DFT results

crystal & symmetry & system & method & result & experiment \\
\hline
MoP & P-6m2 & - & AM05 & density of electronic states g(E) within roughly 0.2 eV on either side of the Fermi level 0.379 states/eV per atom; mean carrier speed at the Fermi energy 6.372 10⁵ m/s; Drude plasma energy ħω_p averaged over directions 5.621 eV; intraband plasma energy for polarisation parallel to the basal plane 5.319 eV; Drude plasma energy ħω_p along the c axis 6.181 eV; bulk resistivity × MFP, directional mean 10.85 10⁻¹⁶ Ω m² & - \\
BAl$_{2}$PAs$_{2}$ & P3m1, #156 & - & PBEsol & transverse elastic wave velocity in the polycrystal 3.791 km s⁻¹; θ$_{D}$^el 469.8 K & - \\
LiC & Immm, #71 & (001)-plane biaxial strain: +1.6%, cell clamped out of plane & r2SCAN & theoretical energy gap 3.76 eV & - \\
B2 nickel monoaluminide & - & at 5 GPa & PBEsol & density of electronic states g(E) within roughly 0.2 eV on either side of the Fermi level 0.403 states/eV per atom; mean carrier speed at the Fermi energy 7.463 10⁵ m/s; shear modulus (VRH average) 85.32 GPa; isotropic Young's modulus in the Voigt–Reuss–Hill (VRH) scheme 223.5 GPa; second-order elastic constant C$_{11}$ 249.0 GPa; second-order elastic constant C$_{12}$ 169.5 GPa & NiAl (Pm-3m) at ambient pressure: C11 = 211.5 GPa (single crystal); NiAl (B2, Pm-3m) at ambient pressure: Young's modulus = 206 GPa; NiAl (Pm-3m) at ambient pressure: shear modulus = 76 GPa, C12 = 135.4 GPa (single crystal) \\